Computed values

Crystal & Symmetry & Case & experimental value & Method & Remark & Calculated energy gap [eV] \\
\hline
In$_2$SeS & P-6m2 & - & - & HSE06@PBE & - & 1.20 \\
AlGa$_3$N$_4$ & P3m1 & - & AlGa3N4 (alloy, P63mc): band gap 3.95 eV (film, 106 nm, 300 K, spectroscopic ellipsometry) & PBE0@PBE & - & 4.34 \\
VNbSe4 & - & sheet, on the lattice of VNbS4 & - & PBE & - & 0.00 \\
VTe$_2$ & - & 2D sheet, fixed TaTe$_2$ cell & - & PBE & - & 0.00 \\
GeSi2C2Sn & Imm2 & -0.75% biaxial strain in the (010) plane & - & PBE+SOC & - & 0.00 \\
Ge$_5$Si & Imm2 & - & - & LDA & - & 0.00 \\
InGaPAs & Pm & - & - & optB88-vdW & - & 0.00 \\
rutile (TiO$_2$) & - & +2.4% strain along the [001] axis, no transverse cell relaxation & unstrained TiO2 (rutile, P42/mnm): band gap 3.03 eV (bulk) & GW (G0W0@PBE) & - & 2.89 \\
CuAu-type GaInAs$_2$ & - & P = 1.5 GPa & Ga0.5In0.5As (alloy, F-43m) at ambient pressure: band gap 0.75 eV & r2SCAN & - & 0.42 \\
BaMnAsCl & Cm & +3.6% isotropic strain within the (001) plane & - & vdW-DF-C09 & - & 0.73 \\
monoclinic InSe & - & +0.75% isotropic strain within the (010) plane & unstrained InSe (hexagonal): band gap 1.32 eV (30 K) & HSE06@PBE & - & 1.01 \\
HfSnO$_4$ & Cmmm & sheared by +1.5% between the [010] and [001] axes & - & PBE & - & 2.36 \\
AlAs & - & +2% (111) biaxial strain, out-of-plane dimension fixed & unstrained AlAs (F-43m): band gap 2.16 eV (298 K) & GW (G0W0@PBE) & - & 1.98 \\
Ga$_4$Te$_2$SeS & P3m1 & +2.4% isotropic strain within the (0001) plane & - & GW (G0W0@PBE) & doubtful: the step to a band edge, which was taken from another method's bands, may not hold here & 0.00 \\
Sr$_3$PBi & Pm-3m & - & - & r2SCAN+SOC & doubtful: so small a gap may close between the k-points & 0.02 \\
Al$_2$PSb & R3m & - & - & PBE+D3 & - & 0.46 \\
Li$_4$ZrTiSi$_2$O$_{10}$ & P4mm & -2.4% isotropic strain within the (001) plane & - & HSE06 & - & 5.31 \\
GaVCSn & P3m1 & fixed GaVCGe cell & - & PBE & - & 0.00 \\
ScNbO$_4$ & P-4m2 & - & ScNbO4 (P2/c): optical gap 4.8 eV (from a fit with excitons, not a Tauc plot, at room temperature, by diffuse reflectance, on a powder) & HSE06 & - & 3.32 \\
Hf$_2$Se$_3$S & - & 2D sheet, uniaxial ε = +1.6% along the shortest lattice translation & - & PBE0@PBE & - & 2.02 \\
galena (PbS) & Fm-3m & - & band gap 0.41 eV (direct) & HSE06@PBE & - & 0.86 \\
Au$_3$Cu$_2$Ag$_3$ & P-4m2 & +3% isotropic strain within the (001) plane & - & LDA & - & 0.00 \\
BiSbTe$_3$ & Pmc2$_1$ & +1.6% (001) biaxial strain, out-of-plane dimension fixed & - & HSE06@PBE & - & 0.78 \\
Ta$_2$O$_5$ & Pmmn & +1.5% [001] uniaxial strain & unstrained Ta2O5 (Amm2): band gap 4.0 eV (powder, diffuse reflectance) & PBEsol & - & 2.34 \\